| compound | symmetry | system | functional | calculated E_gap [eV] | lab value |
|---|---|---|---|---|---|
| monoclinic Au2N2C2SO | Pm | +3% (001) biaxial strain, out-of-plane dimension fixed | rVV10 | 1.63 | - |
| Na3TaSe4 | I-42m | at 1.5 GPa | sX-LDA | 2.64 | - |
| triclinic Bi5SbWO12 | P1 | under biaxial strain of +1.5% in the (010) plane | HSE06 hybrid DFT | 3.30 | - |
| HfNb3S6 | R-3 | - | r²SCAN-L | 0.63 | - |
| orthorhombic Sr2CdSi | Amm2 | cell parameters taken from Sr2InSi | HSEsol | 0.00 | - |
| monoclinic NiAu2Ag | Cm | - | HISS | 0.00 | - |
| cubic Na2ZrBr6 | Fm-3m | - | HSE06 hybrid DFT | 3.62 | - |
| 1T-HfS2 | P-3m1 | under biaxial strain of +0.75% in the (0001) plane | DFT-LDA | 0.72 | unstrained HfS2 (P-3m1): band gap = 2.06 eV (20 K, transmittance and thermoreflectance) |
| monoclinic GaCl2I | C2/m | at 1.5 GPa | r²SCAN+D3(BJ) | 3.34 | - |
| SnO2 | Pnma | - | optPBE-vdW | 1.24 | SnO2 (P42/mnm): band gap = 3.6 eV (bulk) |
| Y2HfTi3Ir4 | C222 | -0.8% uniaxial strain along [100] | DFT (PBEsol) | 0.00 | - |
| monoclinic MgCd2AsClI2 | Pm | - | HSE06 hybrid DFT | 1.84 | - |
| LiBiOSe | P4/nmm | -0.75% biaxial strain in the (001) plane | HSE06 hybrid DFT | 1.99 | - |
| trigonal BaBeSbH | P3m1 | - | HSE06 hybrid DFT | 1.89 | - |
| triclinic Au2HPS4 | P1 | cell parameters taken from Ag2HPS4 | sX-LDA | 1.98 | - |
| tetragonal Al2BAs3 | I-4m2 | - | DSH | 1.62 | - |
| trigonal Sc2GaN3 | P3m1 | - | HSE06 hybrid DFT | 3.52 | - |
| perovskite KZnF3 | Pm-3m | - | HSE06 hybrid DFT | 6.27 | - |
| cubic PdAg | Fd-3m | - | HSE12 | 0.00 | - |
| orthorhombic PtSiS | Pca2_1 | at 5 GPa | r²SCAN0 | 2.80 | - |
| tetragonal Hg2SiGeP4 | I-4 | - | DFT-LDA | 0.79 | - |
| orthorhombic Nb6CuAg3 | Amm2 | - | r²SCAN+D3(BJ)-ATM | 0.00 | - |
| monoclinic Mg4Zn2S4TeSe | Cm | - | HSE06 hybrid DFT | 3.53 | - |
| tetragonal Ba4AsBiO | I4mm | - | HISS | 1.32 | - |